CsCl2 (I4/mmm, no. 139), -1.5% strain along [100], no Poisson relaxation by hybrid DFT (HSE06) -> theoretical band gap 3.33 eV
ordered CsI2.5Cl0.5 (R-3m, no. 166) by DFT (r2SCAN) -> theoretical band gap 1.69 eV
Al2CdS4 (R-3m, no. 166) by GW (G₀W₀@r²SCAN) -> theoretical band gap 2.87 eV [experiment: Al2CdS4 (tetragonal, I-4): band gap 4.2 eV (approximate)]
TiSiN2O (Cc, no. 9) by MVS -> theoretical band gap 2.98 eV
K3OI (P4/mmm, no. 123) by DFT (LDA) -> theoretical band gap 0.92 eV
Ga2VNb3C2 (P3m1, no. 156) by hybrid DFT (HSE06) -> theoretical band gap 0.00 eV
Al2SrS4 (I422, no. 97), +0.8% biaxial strain parallel to (110) by QSGW -> theoretical band gap 5.98 eV
NiSrSO6 (P312, no. 149) by DFT (r2SCAN) -> theoretical band gap 1.62 eV
Pt2AgAu (P2/m) by HISS -> theoretical band gap 0.00 eV
Ta2HfW5 (P-4m2) by DFT (r2SCAN) -> theoretical band gap 0.00 eV
ZnCdMgO3 (P3m1, no. 156), P = 5 GPa by MN15-L -> theoretical band gap 0.93 eV
BiTi2 (I4/mmm, no. 139) by MS0 -> theoretical band gap 0.00 eV
Na4OCl2 (I4/mmm, no. 139) by DFT (LDA) -> theoretical band gap 2.19 eV
Ga2SrS2Se2 (Cccm, no. 66) by hybrid DFT (HSE06) -> theoretical band gap 3.25 eV
AgCs3Br4 (Pm-3m, no. 221) by TASK -> theoretical band gap 3.35 eV
La4Sc2O9 (P-3m1), on the lattice of La4Y2O9 by DD-RSH-CAM -> theoretical band gap 5.97 eV
Al2GaIn2Sb5 (Imm2, no. 44) by evGW@r²SCAN -> theoretical band gap 1.20 eV
Sr2RbCsP2 (P4mm, no. 99), lattice fixed to that of CsRbSr2As2 by LAK -> theoretical band gap 1.35 eV
AlCsSeS (Ama2, no. 40) by TM -> theoretical band gap 3.16 eV
NbRbO3 (R3m, no. 160), lattice fixed to that of KNbO3 by hybrid DFT (HSE06) -> theoretical band gap 3.65 eV
1T-PdTe2, +1% [11-20] uniaxial strain by MS1 -> theoretical band gap 0.00 eV [experiment: unstrained PdTe2 (P-3m1): band gap 0 eV (a metal, no gap)]
SnAuCd (F-43m, no. 216), lattice fixed to that of AgAuSn by DFT (LDA) -> theoretical band gap 0.00 eV
NiIrCa2 (R3m, no. 160) by optB88-vdW -> theoretical band gap 0.00 eV
Ga2ScAsS3 (Cm) by DSH -> theoretical band gap 2.25 eV